Calculated properties

With GFN1-xTB (tight binding), we obtain for bcc Nb (at a pressure of 4 GPa) a cell volume per atom of 18.4 A^3/atom. In the lab, Nb (Im-3m) at ambient pressure shows a volume of 18.56 Å³/atom (diffraction).
Calculations on cubic BAs in F-43m with r2SCAN yield a Poisson's ratio from the Hill-averaged bulk and shear moduli of 0.136, a Vickers hardness H_V from an empirical formula of 20.67 GPa, an aggregate compressional wave velocity V_P of 7.907 km s⁻¹, a S-wave velocity of the polycrystalline material of 5.134 km s⁻¹ and a Debye characteristic temperature from elastic data of 700.5 K. Experiment gives BAs (F-43m) a Poisson's ratio of 0.22 (cubic), a microindentation hardness of 19 GPa and a Debye temperature of 800 K (zincblende).
Calculations on PbCd4S4Se in I-4m2 ((100) plane strained biaxially by +1.5%) with LDA (remark: doubtful) yield an orientationally averaged effective hole mass (harmonic average) of 1.447 mₑ.
With AM05, we obtain for ZrTiSn2S8 in C2/m a theoretical minimum direct band gap of 0.162 eV.
Calculations on RbSn2As3O12 in R-3 with r2SCAN yield a calculated density of 4.628 g/cm3, an avg. NN distance r_NN of 1.797 Å, a unit-cell parameter a of 8.600 Å, a c-axis length of 24.86 Å and a mean distance d_avg of the 4 nearest atoms from the As site of 1.690 Å.
With Stillinger-Weber (force field), we obtain for Zn2Hg2SeTe3 in Pmm2 an incompressibility of 50 GPa.
Calculations on LaBiRu2O6 in R3 with BLYP yield a net magnetization of 0.19 μ_B/atom.
Calculations on Ga4PAs2Sb in Amm2 with PET-MAD-S 1.6 (machine-learned potential) yield a cell volume per atom of 23.6 A^3/atom.
With PBE+D3(BJ), we obtain for WVS4 in P-6m2 (-1% biaxial strain in the (0001) plane) a unit-cell parameter a of 3.117 Å, a c-axis length of 11.90 Å, a calculated density of 6.023 g/cm3, an avg. NN distance r_NN of 2.367 Å, a shortest bond length from S to its first coordination sphere of 2.335 Å and a distance from S to its farthest first-shell neighbor of 2.399 Å.
With PBEsol0, we obtain for rock-salt SrTe in Fm-3m a theoretical minimum direct band gap of 3.605 eV. In experiments on SrTe (Fm-3m), the smallest direct gap is 3.6 eV (optical spectroscopy).
Calculations on MoPt9 in P-6m2 with PBEsol yield a theoretical bandgap energy of 0.00 eV.
Calculations on Li2MgTl in Fm-3m with PBEsol yield a lowest zone-center optical phonon frequency (negative if imaginary) of 133.8 1/cm.
With SevenNet-l3i5+D3(BJ) (machine-learned potential), we obtain for RbAgO in P4/nmm (remark: doubtful: it relaxed to a cell whose proportions differ from the given one's by over 8%) a lowest zone-center optical phonon frequency (negative if imaginary) of -77.23 1/cm.
With LDA, we obtain for a sheet of GaTe an E_vac − E_CBM of 4.05 eV.
Calculations on Hf2ZrO6 in Immm with GW (G₀W₀@PBEsol) yield a theoretical minimum direct band gap of 5.051 eV.
With PBEsol, we obtain for VMoSi in P-62m (at 3 GPa) a cell volume per atom of 13.7 A^3/atom.
With rigid-ion Morse (force field), we obtain for MgZn3O4 in P3m1 (+2.4% biaxial strain in the (11-20) plane) (remark: without LO-TO splitting) a highest optical phonon frequency at Γ of 664 1/cm.
Calculations on TiIrSi2 in P21/m ((001) plane strained biaxially by +1%) with PBEsol yield a theoretical bandgap energy of 0.00 eV.
With PET-MAD-S 1.6 (machine-learned potential), we obtain for ZnGeN2 in R3m a cell volume per atom of 11.5 A^3/atom. When ZnGeN2 (Pna21) is measured, the volume is 11.40 Å³/atom (diffraction).
With LDA, we obtain for 2H-NbTe2 a density of electronic states g(E) within roughly 0.2 eV on either side of the Fermi level of 1.041 states/eV per atom.
Calculations on Na2HfMoO6 in R3 (+1% uniaxial strain parallel to [1-100]) with PBEsol (remark: doubtful) yield a CBM effective mass of 0.60 mₑ.
Calculations on akimotoite (MgSiO3) in R-3 ((0001) plane strained biaxially by -3%) with PBEsol yield a cell volume per atom of 8.5 A^3/atom. Experimentally, unstrained MgSiO3 (R-3) has a volume of 8.75 Å³/atom (diffraction).
With PBEsol, we obtain for PtInAl in F-43m (+3.6% biaxial strain in the (001) plane) (remark: without LO-TO splitting) a highest optical phonon frequency at Γ of 245 1/cm.
Calculations on ordered P2Se0.5S2.5 in Cm (at a pressure of 0.5 GPa) with PET-MAD-S 1.6+D3(BJ) (machine-learned potential) (remark: without LO-TO splitting) yield a highest optical phonon frequency at Γ of 458 1/cm.